Calculations on the silver copper oxide AgCuO2 in C2/m with TASK yield a computed band gap Eg of 0.00 eV.

With HSE, we obtain for the strontium yttrium oxide SrY2O4 in Cmcm a computed band gap Eg of 4.70 eV. Experiment gives SrY2O4 (Pnma) a band gap of 6.1 eV (vacuum-ultraviolet reflectance).

Calculations on double perovskite Ba2ScTaO6 in Fm-3m with DD-r2SCANH with spin-orbit coupling yield a computed band gap Eg of 5.47 eV. When Ba2ScTaO6 (Fm-3m) is measured, the band gap is 4.66 eV (powder, diffuse reflectance).

Calculations on Pb2MnNbO6 in P1 with r2SCAN+rVV10 yield a computed band gap Eg of 0.87 eV.

With HSE, we obtain for SiH2Br2 in P21/m a computed band gap Eg of 5.72 eV.

Calculations on Mg2NCl in R-3m with HSE yield a computed band gap Eg of 3.33 eV.

With r2SCAN+rVV10, we obtain for Ba3As2O in P4mm a computed band gap Eg of 0.00 eV.

Calculations on LiB4F13 in P1 with HSE yield a computed band gap Eg of 11.25 eV.

Calculations on the lithium thallium iodide Li4TlI5 in I4/m with HSE yield a computed band gap Eg of 3.44 eV.

Calculations on GdIr4B4 in P42/n with GGA-PBE yield a computed band gap Eg of 0.00 eV.

With HSE, we obtain for Ba3Mg3Bi4 intermetallic in I-43d a computed band gap Eg of 0.80 eV.

With r2SCAN+U, we obtain for the cobalt iron aluminum oxide CoFe4AlO8 in R3m a computed band gap Eg of 0.28 eV.

Calculations on the cesium thallium copper fluoride Cs2TlCuF6 in Fm-3m with HSE yield a computed band gap Eg of 2.33 eV.

Calculations on the cesium indium bromide CsInBr2 in Amm2 with r²SCAN yield a computed band gap Eg of 3.26 eV.

With HSE, we obtain for Na3FeAgH6 in R-3m a computed band gap Eg of 3.25 eV.

With r²SCAN, we obtain for the lithium iron sulfide LiFe5S8 in P-42m a computed band gap Eg of 0.41 eV.

With HSE, we obtain for the thallium lanthanum telluride TlLaTe2 in P4/mmm a computed band gap Eg of 0.00 eV.

With r²SCAN, we obtain for RhAuCd2 in Fm-3m a computed band gap Eg of 0.00 eV.

Calculations on NH4HPI3 in P-1 with r2SCAN+D4 yield a computed band gap Eg of 2.67 eV.

Calculations on CaAlB3O7 in Cmme with an optimally tuned hybrid yield a computed band gap Eg of 9.02 eV.

Calculations on Tl2HgBr4 in Fd-3m with r2SCAN+rVV10 yield a computed band gap Eg of 1.27 eV.

Calculations on CsNO3 in Pmmn with HSE yield a computed band gap Eg of 5.23 eV.

With HSE, we obtain for LaZnNS in Cmc21 a computed band gap Eg of 2.54 eV.

With HSE, we obtain for the cesium gold oxide Cs3AuO in Pm-3m a computed band gap Eg of 0.81 eV.